Simulation summary

- Co₄Cu₅Ni [#10]: r2SCAN atomic volume 11.2 Å^3/atom
- AuAlS₂ [#160]: HSE06 atomic volume 18.2 Å^3/atom
- Sc₂NbVO₈ [#119]: HSE06 atomic volume 12.3 Å^3/atom
- CaAu₄Bi₄ [#87]: PET-OMat-S (machine-learned potential) atomic volume 27.5 Å^3/atom
- Sr₃TiFe₂O₉ [#123], uniaxial strain ∥ [110]: -1.6%: PBEsol atomic volume 11.1 Å^3/atom
- C₈H₂Cl₄O₄ [#12], at 6 gigapascals: PET-OMat-S+D3(BJ) (machine-learned potential) atomic volume 11.5 Å^3/atom
- Ru₉Co [#187]: BEEF-vdW atomic volume 13.7 Å^3/atom
- Re₃Fe₇Ni₂Pd₂ [#99]: SevenNet-0 (machine-learned potential) (remark: doubtful: it relaxed to a cell whose proportions differ from the given one's by over 8%) atomic volume 12.9 Å^3/atom
- SiH₃F₂NOS [#2], at 0.5 gigapascals: r²SCAN+D3(BJ) atomic volume 12.6 Å^3/atom
- AgBaCoH₆ [#216]: r²SCAN-L atomic volume 11.1 Å^3/atom
- NbP2 [C2/m]: optB88-vdW atomic volume 16.4 Å^3/atom
- Al [Pa-3]: SCAN+rVV10 atomic volume 16.9 Å^3/atom; vs experimental value: Al (Fm-3m): volume 16.41 Å³/atom (diffraction)
- LiAg₂Cl₃ [#69]: PBEsol (remark: doubtful: it relaxed to a cell whose proportions differ from the given one's by over 8%) atomic volume 19.4 Å^3/atom
- MgNiGaO4 [Imma]: MACE-MPA-0 (machine-learned potential) atomic volume 10.3 Å^3/atom
- NiIrCu₆ [#123]: PBEsol atomic volume 11.6 Å^3/atom
- IrNiSi [#129], at 6 gigapascals: r2SCAN atomic volume 12.0 Å^3/atom